DFT results

We ran HSE06 on Cs$_{3}$TeF (space group Pm$\bar{3}$m) and found that its volume per atom is 40.5 Å^3/atom. When WRu$_{2}$Ir (space group Cmcm) is calculated with HSEsol, the near-Fermi-level density of states (DOS, window half-width ≈ 0.2 eV) is 0.335 states/eV per atom. When MgZnHg2S4 (space group I-42m) is calculated with PET-OMAD-S (machine-learned potential), the incompressibility is 62 GPa. When PbTi$_{2}$SnO$_{6}$ (space group Amm2) is calculated with LDA (remark: doubtful: it relaxed to a cell whose proportions differ from the given one's by over 8%; without LO-TO splitting), the highest-frequency Γ mode without LO–TO splitting is 835 1/cm. When Ca$_{4}$Co (space group Pm$\bar{3}$m) is calculated with PET-OMat-S (machine-learned potential), the Voigt–Reuss–Hill shear modulus is 15.47 GPa, the polycrystalline Young's modulus (Hill) is 38.55 GPa, the second-order elastic constant C$_{11}$ is 50.15 GPa, the second-order elastic constant C$_{12}$ is 12.87 GPa, the second-order elastic constant C$_{44}$ is 13.65 GPa and the ν$_{H}$ is 0.246. When Sn2PbSi (space group I-42d) (+2% uniaxial strain along [110], other dimensions held) is calculated with PBEsol, the near-Fermi-level density of states (DOS, window half-width ≈ 0.2 eV) is 0.094 states/eV per atom, the ΔE vs. the undeformed cell is 3.121 meV atom⁻¹ and the uniaxial stress (tension positive) is 1.532 GPa. When orthorhombic Cd$_{2}$SnO$_{4}$ (-2.4% biaxial strain in the (100) plane) is calculated with PBEsol, the volume per atom is 12.3 Å^3/atom. As measured, unstrained Cd2SnO4 (Pbam) has a volume of 12.51 Å³/atom (diffraction). When MgHgO2 (space group R-3m) (at 16 GPa) is calculated with PBEsol, the volume per atom is 11.8 Å^3/atom. We ran r²SCAN on Hg$_{3}$ZnSe$_{4}$ (space group Amm2) (at 2 GPa) (remark: without LO-TO splitting) and found that its highest-frequency Γ mode without LO–TO splitting is 201 1/cm. When Li2LuYSe4 (space group No. 10) is calculated with r2SCAN+D3(BJ) (remark: doubtful), the effective mass of electrons is 0.44 m_e. We ran r²SCAN on ScPO$_{4}$ (space group P2/c) and found that its mean bond length between the P site and its 6 nearest neighbours is 1.732 angstrom. When InGaAsP (space group P$\bar{4}$m2) is calculated with r2SCAN+D3(BJ)-ATM, the volume per atom is 23.9 Å^3/atom. We ran r²SCAN on ScInSnAl (space group P$\bar{1}$) and found that its lattice constant a is 4.243 angstrom, its b-axis lattice constant is 4.280 angstrom, its lattice parameter c is 4.698 angstrom, its ρ is 5.946 g/cm³, its average nearest-neighbor distance is 3.007 angstrom and its mean interatomic distance between tin and its 12 nearest neighbouring atoms is 3.119 angstrom. We ran r2SCAN+rVV10 on CdGe3I8 (space group R-3m) and found that its ρ is 5.204 g/cm³, its average nearest-neighbor distance is 3.000 angstrom, its lattice constant a is 8.449 angstrom, its lattice parameter c is 20.84 angstrom, its mean interatomic distance between germanium and its 6 nearest neighbouring atoms is 3.001 angstrom and its mean interatomic distance between cadmium and its 6 nearest neighbouring atoms is 2.999 angstrom. We ran rev-vdW-DF2 on Zr$_{6}$C$_{5}$ (space group C2/m) and found that its near-Fermi-level density of states (DOS, window half-width ≈ 0.4 eV) is 0.290 states/eV per atom. When HfZrVN$_{3}$ (space group P$\bar{6}$m2) is calculated with HSE06, the near-Fermi-level density of states (DOS, window half-width ≈ 0.4 eV) is 0.382 states/eV per atom.